Computed values

Q: What does r²SCAN give for Sn₂Ta₅Ge (space group I4/mcm)?
A: The mean atomic volume is 18.1 Å³ per atom.

Q: What does r²SCAN+rVV10 give for WTa₂Si₆(1 0 5) (space group I4/mmm)?
A: The surface energy per unit area is 2.50 J/m².

Q: What does r²SCAN give for NbCa₂Li₃P₄ (space group P-3m1)?
A: The theoretical VBM–CBM gap is 0.85 eV.

Q: What does HSE06 with spin-orbit coupling give for SnIn₃Pt₄Zr₄Li₃ (space group R3m)?
A: The theoretical VBM–CBM gap is 1.40 eV.

Q: What does r²SCAN+U give for Ni2O3 (space group P2/m) (temperature: 300) (remark: without scattering by spins)?
A: The largest principal value of the r2SCAN+U BTE lattice thermal conductivity tensor at 300 K is 41.93 W/m-K, the average κL at 300 K without isotope scattering (r2SCAN+U, phonon BTE) is 21.75 W/m-K, the κL along a at 300 K (BTE, r2SCAN+U) is 9.24 W/m-K, the lattice thermal conductivity along the b axis at 300 K (BTE, r2SCAN+U) is 41.93 W/m-K and the c-axis lattice thermal conductivity at 300 K from the Boltzmann transport equation with r2SCAN+U is 9.23 W/m-K.

Q: What does strained cells' stresses (r²SCAN) give for SnCu₄P₁₀ (space group R3m) (temperature: 600, bands: hse06, carriers: electrons, doping: 19)?
A: The longitudinal elastic constant cl (input to AMSET) is 145 GPa.

Task: estimate the HSE06+D3 result for KO₂ (space group Cmce).
Answer: ω of the strongest Raman mode in HSE06 148 cm^-1, dS/dΩ of the strongest Raman line with ω > 50 cm⁻¹ (HSE06) 201.0 10⁻⁹ per cm and steradian, HSE06-calculated total Raman efficiency S_tot for shifts above 50 cm⁻¹ without LO lines 299.3 10⁻⁹ per cm and steradian, area of the most intense Raman band as a percentage of the total spectral area (HSE06) 67 % and highest zone-centre vibrational wavenumber from HSE06, excluding the LO shift 1289 cm^-1
Measurements on KO2 (I4/mmm) find a highest zone-centre phonon of 1146 cm⁻¹ (single crystal, Raman).

Task: estimate the r²SCAN+rVV10 result for the (310) surface of MgIn4ON4 (space group Cmc21).
Answer: surface energy per unit area 1.58 J/m²